Computed values

| compound | symmetry | case | theory | remark | result | expt. |
|---|---|---|---|---|---|---|
| LiAgGa2 | Fm-3m | - | r2SCAN | - | density of states within about 0.2 eV of the Fermi level 0.277 states/eV per atom; mean Fermi velocity 12.19 10⁵ m/s | - |
| IrSn2 | Fm-3m | - | rev-vdW-DF2 | - | volume 23 Å³ per atom | volume 21.22 Å³/atom (diffraction) |
| Li2Al | Cmcm | - | PW91 | - | bulk modulus 36 GPa | - |
| ordered Si0.375Ge0.625 | P-43m | -0.5% biaxial strain in the (001) plane | PBE0@PBE | - | calculated smallest direct gap 1.630 eV | - |
| GeSiN2O | P2_1 | +2% biaxial strain in the (100) plane | PBE | - | lattice constant a 5.369 Å; lattice constant b 5.127 Å; lattice constant c 5.537 Å; density 3.543 g/cm³; mean distance to the nearest neighbour 1.714 Å; shortest distance from O to its first shell of neighbours 1.643 Å | - |
| ReO3-type tungstic oxide | - | +2.4% biaxial strain in the (001) plane | HSE06@PBE | - | calculated band gap 2.0 eV | unstrained WO3 (P21/c): band gap 2.75 eV (crystalline) |
| Ca2FeO2Cl2 | I4/mmm | - | PBEsol | - | volume 16 Å³ per atom | - |
| Hf3SiNb2N6 | P-3m1 | - | r2SCAN | - | density of states within about 0.4 eV of the Fermi level 0.305 states/eV per atom | - |
| Ca2AlTaO6 | P4/mmm | - | LDA | - | shear modulus (Hill average) 112.4 GPa; Young's modulus (Hill average) 284.6 GPa; elastic constant C11 441.4 GPa; elastic constant C12 94.56 GPa; elastic constant C13 100.9 GPa | - |
| GeSb2S4 | - | sheet | HSE06 | doubtful | electron affinity 5.5 eV | - |
| Na2Si2Se5 | Cmcm | -2.25% biaxial strain in the (100) plane | PBEsol | - | hole mass (harmonic mean over directions) 0.733 m_e; energy relative to the unstrained cell 2.914 meV/atom; mean in-plane stress, positive in tension -0.696 GPa | - |
| Sn | Pm-3m | at 1 GPa | PBE | - | volume 29 Å³ per atom | Sn (I41/amd) at ambient pressure: volume 27.05 Å³/atom (diffraction) |
| Ag5NiSn2 | Pm | +3.6% biaxial strain in the (100) plane | PBE | - | density of states within about 0.4 eV of the Fermi level 0.401 states/eV per atom | - |
| FeNiP2Br2 | Pm | -3.6% biaxial strain in the (001) plane | PBEsol | - | volume 16 Å³ per atom | - |
| PbSnO2 | - | sheet, +2% uniaxial strain in its plane, at right angles to a shortest lattice vector | PBE | - | electron affinity 2.2 eV | - |
| HfMoO5 | C2/m | -2.4% uniaxial strain along [100], other dimensions held | PBE | - | energy relative to the unstrained cell 6.300 meV/atom; uniaxial stress, positive in tension -5.688 GPa | - |